Within HSE06@PBE, CdCl6Cs2Pb (P4/mmm, No. 123) (under biaxial strain of +1% in the (001) plane, other dimensions fixed) is found to have a calculated smallest direct gap of 3.135 eV. zinc oxide (ZnO) was studied in HSE03, where its calculated smallest direct gap equals 2.251 eV. When it is measured, the band gap is 3.3 eV (298 K). An atomically thin sheet of BiSc3SeTe5 was studied in HSE03, where its calculated smallest direct gap equals 1.212 eV. Within HSE06@PBE, O6Si2Sn (C222, No. 21) is found to have a calculated smallest direct gap of 5.151 eV. Within PBE, brownmillerite barium indate (ε_[100] = -0.75%, uniaxial) is found to have a calculated smallest direct gap of 1.111 eV. As measured, Ba2In2O5 (Ima2) has an optical gap of 2.94 eV (at an unstated temperature, by diffuse reflectance spectroscopy, on a polycrystal). Within HSE06, AlBP2 (R3m, No. 160) is found to have a calculated smallest direct gap of 2.374 eV. tantalum pentoxide (Ta2O5) (Pbam, No. 55) (+1.2% shear deformation between [100] and [010]) was studied in PBE, where its calculated smallest direct gap equals 3.056 eV. Experiment gives unstrained Ta2O5 (Amm2) a band gap of 4.0 eV (powder, diffuse reflectance). AlGaIn2P4 (R3m, No. 160) (ε_[11-20] = -1.2%, uniaxial) was studied in PBE, where its calculated smallest direct gap equals 0.790 eV. Within LDA, Ga2InO6Sc (R3, No. 146) (under biaxial strain of +1.5% in the (0001) plane, other dimensions fixed) is found to have a calculated smallest direct gap of 2.619 eV. zirconium titanate (ZrTiO4) (Cmmm, No. 65) was studied in optB88-vdW, where its calculated smallest direct gap equals 2.288 eV. As measured, ZrTiO4 (alloy, Pbcn) has a band gap of 3.65 eV (diffuse reflectance at room temperature). Ga4SSe3 (P3m1, No. 156) (+2% equibiaxial strain in (0001)) was studied in optB86b-vdW, where its calculated smallest direct gap equals 0.427 eV. Within LDA, SnPtS3Se (P3m1) (-2.4% biaxial strain in the (0001) plane, other dimensions held) is found to have a calculated smallest direct gap of 1.189 eV. MgO2Zn (P3m1, No. 156) was studied in HSE06, where its calculated smallest direct gap equals 3.395 eV. In experiments on MgO2Zn (alloy, P63mc), the band gap is 4.5 eV (film). BaSrHfTiO6 (Cm) (+1% uniaxial strain along [001]) was studied in GLLB-SC, where its calculated smallest direct gap equals 4.755 eV. Mg6S7Zn (R-3m, No. 166) (+2% strain along [0001], no Poisson relaxation) was studied in r²SCAN+D3(BJ), where its calculated smallest direct gap equals 2.773 eV. zinc metastannate (ZnSnO3) (C2/m, No. 12) was studied in HSE06@PBE, where its calculated smallest direct gap equals 2.777 eV. In the lab, ZnSnO3 (R-3) shows an optical gap of 3.7 eV (at an unstated temperature, by optical absorption).